Computed values

LaYAl2O6 (R32), -1% uniaxial strain along [0001] by r2SCAN → mean transverse strain ε_trans 0.184 %
ordered Sn₀.₀₆₂₅Si₀.₄₃₇₅Ge₀.₅ (Pm) by PET-OMat-S (machine-learned potential) → ΔEf 0.05 eV per atom
CuSbH₄ (Cmmm) by rev-vdW-DF2 → ΔEf 0.53 eV per atom
HfCl₄ (P2/c), -0.5% uniaxial strain along [001] by PBE+D3(BJ) (remark: doubtful) → hole effective mass mh* harmonically averaged over directions 1.688 mₑ
HfPtSe₄, free-standing 2D crystal by PBE → electron affinity χ 4.57 eV
ordered ZnS₀.₅Se₀.₅ (P4̄m2), at 3 GPa by PBEsol → calculated min. direct gap 1.689 eV
K3MoBr6 (Fm-3m) by HSE06@PBE → calculated energy band gap 3.26 eV
HfNiGeSi (Pm) by PBEsol → average volume per atom 15.3 Å³/atom
KInSe2 (I-42d), +2% biaxial strain in the (001) plane by PBE → average volume per atom 34.6 Å³/atom; vs observed: unstrained KInSe2 (C2/c): volume = 31.17 Å³/atom (diffraction)
CaPbTi₂O₆ (P4mm), -0.75% uniaxial strain along [110] by PBE → calculated energy band gap 1.80 eV
HgZnSe2 (R-3m) by PBE → density of states N(E) averaged over approximately EF ± 0.2 eV 0.432 states/eV per atom, mean magnitude of the group velocity on the Fermi surface 4.661 10⁵ m/s
Ge₂P₂Te₅ (P3̄m1) by HSE06@PBE → calculated energy band gap 0.41 eV